At the PBEsol+D3(BJ) level, BiSF (P3m1) (remark: doubtful: it relaxed to a cell whose proportions differ from the given one's by over 8%) shows a volume per atom of 18.5 Å3/atom.
At the DFT (r2SCAN) level, orthorhombic CoSi (Pnma) (-2.4% (001) biaxial strain) shows a volume per atom of 11.0 Å3/atom.
According to hybrid DFT (HSE06), rhombohedral In2Ga3N3As2 (R3m) has a volume per atom of 17.3 Å3/atom.
According to WC, tetragonal Ba5Au2O8 (I4/mmm) has a volume per atom of 17.3 Å3/atom.
At the MACE-MPA-0 (machine-learned potential) level, tetragonal MnOsAl (P4/nmm) shows a volume per atom of 12.9 Å3/atom.
At the PBEsol+D3 level, KIn3F4 (Pm) shows a volume per atom of 18.5 Å3/atom.
According to MACE-MPA-0 (machine-learned potential), tetragonal Ru2Ir3Ag (P4/mmm) has a volume per atom of 14.8 Å3/atom.
According to optB88-vdW, monoclinic ordered Hf0.5Ti0.5Te2 (P2/m) (at 6 GPa) has a volume per atom of 26.3 Å3/atom.
According to DFT-LDA, orthorhombic Sr3SSe2 (Immm) has a volume per atom of 27.9 Å3/atom.
At the rVV10 level, hexagonal PbHgSSe (P63mc) (at 1 GPa) shows a volume per atom of 29.1 Å3/atom.
At the DFT (PBEsol) level, monoclinic ordered Mg0.5Zn0.5S0.25Te0.75 (Cm) shows a volume per atom of 27.8 Å3/atom.
At the DFT-LDA level, rhombohedral MgTe (R-3m) shows a volume per atom of 30.9 Å3/atom. Experiment gives MgTe (P63mc) a volume of 33.00 Å³/atom (diffraction).
At the GFN1-xTB (tight binding) level, rhombohedral ordered Ga0.6Al0.4P0.8Sb0.2 (R3m) shows a volume per atom of 23.1 Å3/atom.
At the DFT (PBEsol) level, D022 NbGa3 (+0.8% strain applied along the [001] axis) shows a volume per atom of 15.5 Å3/atom. In the lab, unstrained NbGa3 (I4/mmm) shows a volume of 15.69 Å³/atom (diffraction).
At the PET-MAD-S 1.6+D3(BJ) (machine-learned potential) level, 3R-WS2 (R3m) (-2.4% (0001) biaxial strain) shows a volume per atom of 17.1 Å3/atom. As measured, unstrained WS2 (R3m) has a volume of 17.74 Å³/atom (diffraction).
At the DFT (PBEsol) level, triclinic ordered Ba2GeSe0.5S3.5 (P1) shows a volume per atom of 27.1 Å3/atom.
According to DFT (r2SCAN), GaSb-I has a volume per atom of 28.9 Å3/atom.
At the DFT (r2SCAN) level, GaAl5N4P2 (P3m1) (at 1.5 GPa) shows a volume per atom of 13.2 Å3/atom.
According to r²SCAN+D3(BJ), Au4H4SeS3 (Cm) has a volume per atom of 18.6 Å3/atom.
According to PET-OMAD-S+D3(BJ) (machine-learned potential), orthorhombic ordered CdSe0.6Te0.4 (Imm2) (-1.6% (010) biaxial strain) has a volume per atom of 29.0 Å3/atom.
According to r²SCAN+SOC, InGeGaTe3 (I4mm) has a volume per atom of 28.2 Å3/atom.
At the PET-OMat-S (machine-learned potential) level, rhombohedral Cd6ZnS7 (R3m) shows a volume per atom of 25.3 Å3/atom.
According to DFT (r2SCAN), monoclinic BaSrBiSbO6 (Cm) has a volume per atom of 15.3 Å3/atom.
At the DFT (r2SCAN) level, tetragonal Au2AgZn (P4/mmm) shows a volume per atom of 16.5 Å3/atom.